β-RbCuC<sub>2</sub> by DFT-PBEsol => volume 24.4 Å³ per atom [expt.: volume 24.47 Å³/atom (diffraction)]
tetragonal MnCoN<sub>2</sub> (space group No. 115), 1 + 1 superlattice by SevenNet-0 (machine-learned potential) => bulk modulus 242 GPa
monoclinic PdCuTe<sub>4</sub> (space group No. 10) by DFT-HSE06 => volume 24.9 Å³ per atom
Na2RhSbSe4 (space group P21/m), 2 + 2 superlattice by DFT-PBEsol => formation energy -0.63 eV per atom
Cd2 S1 Se1 Te2 Zn2 (space group C2, No. 5), periodic 1/1 multilayer by DFT-r2SCAN => hole mass (harmonic mean over directions) 0.295 m_e
chalcopyrite zinc germanium arsenide by SCAN+rVV10 => calculated band gap 0.37 eV [expt.: band gap 1.15 eV (chalcopyrite, at Γ)]
cubic MgNbCo<sub>2</sub> (space group No. 225) by DFT-HSE06 => net magnetic moment 0.70 μB per atom
antifluorite dimagnesium carbide by SevenNet-l3i5 (machine-learned potential) => shear modulus (Hill average) 81.13 GPa, Young's modulus (Hill average) 193.6 GPa, elastic constant C11 269.1 GPa, elastic constant C12 23.27 GPa, elastic constant C44 61.07 GPa, Poisson's ratio (Hill average) 0.193